{"formula": "niobium(IV) oxide", "sg": "Pna2_1", "measured": "NbO2 (I41/a): volume 11.68 Å³/atom (diffraction)", "xc": "r²SCAN", "volume per atom [Å³/atom]": 12}
{"formula": "TcB3O8", "sg": "P21", "xc": "r2SCAN+rVV10", "bulk modulus B0 [GPa]": 35}
{"formula": "CaRhAl(101)", "sg": "Pnma", "xc": "RPBE", "ΔE_ads of undissociated N2 at the RPBE level [eV]": -0.30}
{"formula": "K6Bi2O", "sg": "C2/m", "case": "(001) surface", "xc": "r2SCAN+rVV10", "surface energy per unit area [J m⁻²]": 0.4}
{"formula": "Sr4RhSn2O10(100)", "sg": "P2_1/c", "xc": "r²SCAN", "remark": "on (100), with the saddle 1.02 eV below the gas", "r2SCAN H2O(g) dissociative chemisorption barrier [eV]": 0.00}
{"formula": "ZnGa2Se2S2", "sg": "C2", "xc": "r2SCAN+rVV10", "heat of formation [eV per atom]": -0.8}
{"formula": "Al2SbAs", "sg": "I-42d", "xc": "HSEsol", "heat of formation [eV per atom]": -0.4}
{"formula": "Cu6PtO8", "sg": "C2/m", "xc": "r²SCAN", "heat of formation [eV per atom]": -0.7}
{"formula": "CuAu7", "sg": "I4/mmm", "xc": "r²SCAN", "mass density [g/cm3]": 17.75, "formation energy ΔEcp relative to the most competing phases [meV atom⁻¹]": 9, "E_coh [eV per atom]": 3.49, "total DOS at the Fermi energy [per eV per atom]": 0.27}
{"formula": "Sr2Nb2SiO7", "sg": "Pca2_1", "case": "H interstitial", "xc": "the study of a defect (r2SCAN, against HSE06's band edges)", "mid-gap defect formation energy in the most favourable chemical-potential limit [eV]": 0.15}
{"formula": "NiHfO3", "sg": "R3c", "case": "ion: O, by: vacancy, directions: 3", "xc": "a learned potential (on structures that it relaxed and DFT didn't)", "MLIP migration energy for three-dimensional vacancy-mediated O diffusion [eV]": 1.06}
{"formula": "Tl4SnS3", "sg": "P4/ncc", "xc": "r²SCAN", "heat of formation [eV per atom]": -0.4}
{"formula": "NaTaN2", "sg": "P-62m", "xc": "r²SCAN", "heat of formation [eV per atom]": -1.0}
{"formula": "ScHf3C4", "sg": "R-3m", "xc": "r²SCAN", "heat of formation [eV per atom]": -0.9}
{"formula": "Sr2Ca2Be3(SO4)F12", "sg": "P1", "xc": "r2SCAN+rVV10", "shear modulus [GPa]": 37, "elastic modulus (E) [GPa]": 95}
{"formula": "lithium hexachlorohafnate", "sg": "R-3", "xc": "r2SCAN+D3", "energy of exfoliation [meV/Å^2]": 12.1}
{"formula": "infinite-layer CaCuO2", "xc": "HSE06", "magnetic moment [μB per atom]": 0.0}
{"formula": "ordered Ge0.2Si0.8C", "sg": "P6_3mc", "xc": "r2SCAN+rVV10", "magnetic moment [μB per atom]": 0.0}
{"formula": "dysprosium sesquioxide(211)", "sg": "Pbcn", "xc": "r²SCAN", "surface energy per unit area [J m⁻²]": 1.4}
{"formula": "CsYCdSe3", "sg": "Cmcm", "measured": "optical gap 2.54 eV (for light along the 11.1 Å axis, at an unstated temperature, by optical absorption, on a single crystal)", "xc": "HSE06", "calculated electronic band gap [eV]": 3.1}
{"formula": "Mo3Fe3SiP2", "sg": "P-62m", "xc": "r²SCAN", "heat of formation [eV per atom]": -0.4}
{"formula": "LiAgZn4Al2O8(100)", "sg": "Pm", "xc": "r²SCAN", "surface energy per unit area [J m⁻²]": 1.1}
{"formula": "LiIn2Al2Sb3Te2", "sg": "I-4m2", "xc": "HSE06", "calculated lowest direct bandgap [eV]": 1.25, "calculated band gap in the presence of spin-orbit coupling [eV]": 1.00}
{"formula": "calcium erbium sulfide", "sg": "Pnma", "xc": "HSE06", "remark": "4f levels left out", "calculated electronic band gap [eV]": 2.4}